PPdTi (P6̄2m), at the lattice parameters of ScPdP by r²SCAN -> mean nearest-neighbour distance 2.505 Å, average nearest-neighbor distance at the 11-coordinate Ti site 2.856 Å
BrCa₂I₅K₂ (Amm2) by SCAN (remark: doubtful: it includes the strain energy of another functional's geometry) -> formation enthalpy -1.99 eV/atom
Al₂As₄In₃Sb (Imm2) by PET-OMat-S (machine-learned potential) -> Voigt–Reuss–Hill shear modulus 27.68 GPa, Hill Young's modulus E_H 70.50 GPa, polycrystalline Poisson's ratio ν (Hill average) 0.274, hardness (Vickers, empirical estimate) 4.180 GPa, polycrystalline longitudinal elastic wave velocity v_l 4.297 km/s, transverse sound velocity v_t of the polycrystalline aggregate 2.399 km/s
LiLuTe₂ (P3m1) by r²SCAN -> harmonic average of the effective mass of holes over crystal directions 0.345 mₑ
Al (Fm-3m), -2.4% uniaxial strain along [111] by r²SCAN (remark: doubtful: the k-mesh, or the interpolation on it, may be too coarse) -> unit-cell edge length a 3.977 Å, density ρ 2.852 g/cc, mean nearest-neighbour distance 2.784 Å, shortest Al nearest-neighbour distance 2.784 Å, maximum distance from Al to its first-shell neighbors 2.839 Å, average transverse strain 0.526 %; vs experiment: unstrained Al (Fm-3m): a = 4.049 Å (298 K); unstrained Al (cubic, Fm-3m): density = 2.7 g/cm³ (293 K)
BeC₄Mg (Cmmm) by PET-MAD-S 1.6 (machine-learned potential) (remark: without LO-TO splitting) -> maximum zone-center phonon frequency (no LO-TO splitting) 1964 cm^-1
ordered Sn₀.₁₂₅Si₀.₃₇₅Ge₀.₅ (P3m1), external pressure of 1.5 GPa by GGA-PBEsol (remark: without LO-TO splitting) -> maximum zone-center phonon frequency (no LO-TO splitting) 459 cm^-1
Pb4SnSe2Te3 (R3m), -4.5% biaxial strain in the (0001) plane, other dimensions held by MACE-MPA-0 (machine-learned potential) (remark: without LO-TO splitting) -> maximum zone-center phonon frequency (no LO-TO splitting) 164 cm^-1
AlCdTi₆Zn₄ (C2/m) by optPBE-vdW -> computed energy gap 0.00 eV
Au₃Cu (P4/mmm) by GGA-PBEsol -> lowest Γ-point phonon frequency excluding acoustic modes (imaginary reported as negative) 60.40 cm^-1
Al₃As₃GaSb (P3m1), (0001) plane strained biaxially by -2.4% by MS2 -> computed lowest direct band-gap energy E_dir 0.687 eV
BFS (R3m) by rev-vdW-DF2 -> formation enthalpy -1.54 eV/atom
BaPdInSn (R3m) by PET-OMat-S (machine-learned potential) -> formation enthalpy -0.58 eV/atom
Co₃CrTa₂ (R3̄m) by GGA-PBEsol -> C33 489.2 GPa, C44 113.2 GPa, highest phonon frequency at q = 0 for the cell used in the calculation 357.2 cm^-1, polycrystalline Poisson's ratio ν (Hill average) 0.285, polycrystalline longitudinal elastic wave velocity v_l 5.894 km/s, transverse sound velocity v_t of the polycrystalline aggregate 3.232 km/s
B₃V₂ (Cmcm) by r²SCAN -> unit-cell edge length a 3.022 Å, b-axis lattice constant 18.34 Å, c lattice constant 2.970 Å, density ρ 5.421 g/cc, mean nearest-neighbour distance 1.938 Å, shortest V nearest-neighbour distance 2.202 Å; vs experiment: a = 3.06, b = 18.429, c = 2.984 Å (diffraction, on the paper's own axes)
AgIn₅ (P4/mmm) by MACE-MPA-0 (machine-learned potential) -> lowest Γ-point phonon frequency excluding acoustic modes (imaginary reported as negative) 11.20 cm^-1